| formula | symmetry | case | theory | remark | result | observed |
|---|---|---|---|---|---|---|
| C15 ZrCo2 | - | La substitutional on Zr (La_Zr), site fraction 1/8 | PBEsol | - | density of states within about 0.4 eV of the Fermi level 1.255 states/eV per atom | - |
| Co4 N1 | No. 221 | - | PBEsol+SOC | - | density of states within about 0.4 eV of the Fermi level 1.229 states/eV per atom; largest spin moment on one atom 1.898 μB; largest orbital moment on one atom, in size 0.146 μB | Co4 N1 (Pm-3m): ordered moment 1.75 μB (film, for Co, 17 K, polarised neutron reflectivity at 0.5 T) |
| Cu4 In2 Mg1 Ti1 | No. 123 | - | AM05 | - | density of states within about 0.4 eV of the Fermi level 0.352 states/eV per atom | - |
| Hf3RhCoCuAl3 | P-6 | neutral Hf vacancy, 27-atom cell | LDA | - | density of states within about 0.4 eV of the Fermi level 0.548 states/eV per atom | - |
| Co1 Ir1 W2 | No. 123 | - | SOGGA11 | - | density of states within about 0.4 eV of the Fermi level 0.610 states/eV per atom | - |
| Ge1 Ir1 Ti1 | No. 190 | Ga substitutional on Ge (Ga_Ge), site fraction 1/12 | HSE06 | doubtful: the average over energy may be far from the value at the Fermi level itself, and can even change the other way | density of states within about 0.4 eV of the Fermi level 0.239 states/eV per atom | - |
| Pd12 V1 | No. 204 | - | HSE06 | - | density of states within about 0.4 eV of the Fermi level 0.817 states/eV per atom; shear modulus (Hill average) 46.53 GPa; Young's modulus (Hill average) 127.4 GPa; elastic constant C11 243.0 GPa; elastic constant C12 121.4 GPa; elastic constant C44 38.85 GPa | - |
| Sc3 Te4 | No. 65 | neutral Te-site vacancy (V_Te) (4-fold site), 28-site supercell | PBEsol | - | density of states within about 0.4 eV of the Fermi level 0.546 states/eV per atom | - |
| Hf1 Pd3 Se1 Te7 | No. 156 | S substitutional on Te (S_Te) (site 2 of 7), site fraction 1/21 | rVV10 | - | density of states within about 0.4 eV of the Fermi level 0.474 states/eV per atom | - |
| Pt3 S2 Se3 Te1 | No. 156 | neutral Se-site vacancy (V_Se) (site 3 of 3), 36-site supercell | GFN1-xTB (tight binding) | - | density of states within about 0.4 eV of the Fermi level 0.368 states/eV per atom | - |
| Nb4 W3 | No. 69 | - | BEEF-vdW | - | density of states within about 0.4 eV of the Fermi level 0.831 states/eV per atom | - |
| BaCu3S3 | R-3 | neutral Ba interstitial, 28-atom cell | PBEsol | - | density of states within about 0.4 eV of the Fermi level 0.416 states/eV per atom | - |
| In12 Mg1 Sn3 | No. 123 | neutral In-site vacancy (V_In) (site 2 of 5), 32-site supercell | r²SCAN | - | density of states within about 0.4 eV of the Fermi level 0.437 states/eV per atom | - |
| Cu1 In1 Sc1 | No. 194 | Nb substitutional on Sc (Nb_Sc), site fraction 1/12 | HSE06 | - | density of states within about 0.4 eV of the Fermi level 0.438 states/eV per atom | - |
| Fe1 N1 Pt1 Ti2 | No. 65 | - | PBEsol | doubtful: it relaxed to a cell whose proportions differ from the given one's by over 8% | density of states within about 0.4 eV of the Fermi level 0.815 states/eV per atom; spin polarisation near the Fermi level -2.69 %; largest spin moment on one atom 1.119 μB | - |
| Ba3CaNi | R-3m | Zn substituting for Ni, 1 in 7 | PBEsol | - | density of states within about 0.4 eV of the Fermi level 0.978 states/eV per atom | - |